DFT results

Within rSCAN, MoGeSi (space group I4mm) (remark: doubtful: it includes the strain energy of another functional's geometry) is found to have a formation energy of -0.3 eV per atom.
In the lab, SiO2 (amorphous) shows an electron affinity of 0.9 eV (300 K, approximate). A (001) slab of keatite (SiO2) (thickness t = 4.6 Å) was studied in DFT (PBEsol), where its electron affinity equals 4.9 eV.
The point defect Al_Si (site 2 of 4) in PtTi3Si4 (space group Pm) (6.25% Al-doped) was studied in DFT (PBEsol), where its lattice constant a equals 4.982 Å, its lattice constant b equals 3.732 Å, its lattice constant c equals 6.267 Å, its mean distance from the doped site to its 9 nearest neighbours equals 2.660 Å and its change in volume per atom equals 0.531 %.
As measured, bulk ZnTe (F-43m) has a band gap of 2.26 eV. The (110) surface of ZnTe (space group F-43m) (10.9 Å film) was studied in HSE06@PBE, where its theoretical band gap equals 2.4 eV.